zinc-blende Si0.5Ge0.5
functional: Tersoff (force field)
E − E(I212121 ordering): 2.222 meV per atom

CoAl3 in Pm-3m, +3% uniaxial strain along [111]
functional: r²SCAN
calculated E_gap: 0.00 eV

rhombohedral Ni2PtFe2 in R-3m, rhombohedral
functional: EAM (force field)
second-order elastic constant C44: 42.87 GPa

trigonal Ti4S5SeTe2 in P3m1, trigonal, under 2 GPa
functional: r²SCAN
remark: doubtful
mean density of states in a window of roughly ±0.4 eV centred on EF: 0.528 states/eV per atom

tetragonal SnPbSr2O6 in P4/mmm, tetragonal, under 2.5 GPa
functional: GGA-PBEsol
remark: doubtful
mean density of states in a window of roughly ±0.2 eV centred on EF: 0.014 states/eV per atom

tetragonal Zr2HfSiO8 in P-4m2, tetragonal
functional: GGA-PBEsol
remark: doubtful
harmonic average of the effective mass of holes over crystal directions: 1.352 m_e

tetragonal WGd2BC in P42/mnm, tetragonal
functional: PBE+U
volume per atom: 17.8 Å³/atom

cubic ordered AlSb0.75P0.25 in P-43m, cubic
functional: GGA-PBEsol
remark: doubtful
static k value: 13.1

t-ZrO2
functional: PBE+U
volume per atom: 11.6 Å³/atom
observed: volume 11.13 Å³/atom (diffraction)

HfNbSe2Te2 in P3m1
functional: rev-vdW-DF2
mean density of states in a window of roughly ±0.2 eV centred on EF: 0.627 states/eV per atom

CaCu5-type SrCu5 in P6/mmm, -3% biaxial strain in the (0001) plane, other dimensions held
functional: GGA-PBEsol
softest optical mode frequency at q = 0 (negative if unstable): 89.15 cm⁻¹

rhombohedral MnGeO3 in R3c, rhombohedral, under 10 GPa
functional: GGA-PBEsol
remark: not the ground state
largest on-site spin moment: 4.323 μB
observed: MnGeO3 (orthorhombic, Pbca) at ambient pressure: ordered moment 4.27 μB (for Mn, 1.1 K, Mn II site)

tetragonal ordered CaSe0.25Te0.75 in P-4m2, tetragonal
functional: GGA-PBEsol
remark: without LO-TO splitting
highest-frequency Γ mode without LO–TO splitting: 232 cm⁻¹

monoclinic Mn3SSe2 in C2/m, monoclinic, biaxially strained by +3% in the (010) plane
functional: GGA-PBEsol
maximum first-shell S–neighbour separation r_max: 2.683 Å
relative change in the (010) interplanar spacing: -2.113 %

hexagonal ordered WS0.5Se1.5 in P-6m2, hexagonal, P-6m2 ordered phase, 15% dissimilar pairs
functional: vdW-DF-C09
remark: doubtful: it includes the strain energy of another functional's geometry
E_form: -0.67 eV atom⁻¹

hexagonal CO2 in P6222, hexagonal
functional: r²SCAN
cell parameter a: 4.246 Å
c-axis lattice parameter: 4.623 Å
ρ: 3.036 g/cm^3
average nearest-neighbour interatomic distance: 1.384 Å
shortest C nearest-neighbor distance: 1.384 Å
observed: CO2 (solid, Pa-3): density 1564 kg/m³ (194.25 K, solid at equilibrium with its vapour)

trigonal Al5Nb in P-3m1, trigonal
functional: PET-MAD-S 1.6 (machine-learned potential)
incompressibility: 99 GPa

cubic Pd2PtFe in Fm-3m, cubic
functional: r²SCAN
volume per atom: 14.8 Å³/atom

monoclinic GeSi2 in C2/m, monoclinic
functional: GFN1-xTB (tight binding)
remark: without LO-TO splitting
highest-frequency Γ mode without LO–TO splitting: 436 cm⁻¹

tetragonal BiCuS2 in I-42d, tetragonal
functional: GGA-PBE
ρ: 5.609 g/cm^3
average nearest-neighbour interatomic distance: 2.445 Å
cell parameter a: 5.875 Å
c-axis lattice parameter: 11.55 Å
average Bi-site bond length (4 nearest neighbors): 2.747 Å
observed: BiCuS2 (emplectite, Pnma): density 6.38 g/cm³

monoclinic FeNaO2 in C2/m, monoclinic, biaxially strained by +0.75% in the (001) plane
functional: GGA-PBE
cell parameter a: 5.414 Å
unit-cell edge length b: 3.035 Å
c-axis lattice parameter: 5.649 Å
ρ: 4.192 g/cm^3
average nearest-neighbour interatomic distance: 2.135 Å
d_min(O–first shell): 2.050 Å
observed: unstrained FeNaO2 (phase not stated): density 4.05 g/cm³

cubic Nb2CN in Fd-3m, cubic
functional: optB86b-vdW
mean density of states in a window of roughly ±0.4 eV centred on EF: 0.362 states/eV per atom

ilmenite-type MnSnO3 in R-3
functional: LDA
total magnetic moment per atom: 0.00 μB per atom

trigonal ordered HfS0.25Se1.75 in P3m1, trigonal, +2% equibiaxial strain in (0001), other strain components zero
functional: rev-vdW-DF2
average nearest-neighbour interatomic distance: 2.674 Å
d_min(S–first shell): 2.575 Å
maximum first-shell S–neighbour separation r_max: 2.575 Å

Ni4B3 in Pnma
functional: GGA-PBEsol
volume per atom: 8.2 Å³/atom
observed: volume 8.36 Å³/atom (diffraction)

CsCl-type CsI in Pm-3m, cubic
functional: GW (G0W0@LDA)
calculated E_gap: 5.48 eV
observed: band gap 6.37 eV

cubic La3BePS4 in P-43m, cubic, biaxially strained by +2% in the (001) plane
functional: GGA-PBEsol
calculated E_gap: 1.41 eV

tetragonal RhLi4H4 in I4/m, tetragonal
functional: PET-OMat-S (machine-learned potential)
E_form: -0.44 eV atom⁻¹

WNbSe4, 2D sheet, with the lattice vectors of NbWS4
functional: WC
mean density of states in a window of roughly ±0.2 eV centred on EF: 0.658 states/eV per atom

fluorite-type Ga2Pt, biaxially strained by +0.8% in the (001) plane
functional: SevenNet-0 (machine-learned potential)
remark: without LO-TO splitting
highest-frequency Γ mode without LO–TO splitting: 143 cm⁻¹

tetragonal ordered Sc0.5Ga0.5N in P4/mmm, tetragonal
functional: PET-OMAD-S (machine-learned potential)
volume per atom: 10.4 Å³/atom

SrAl2HfO6 in R32, at 8 GPa
functional: r²SCAN
volumetric change: -3.729 %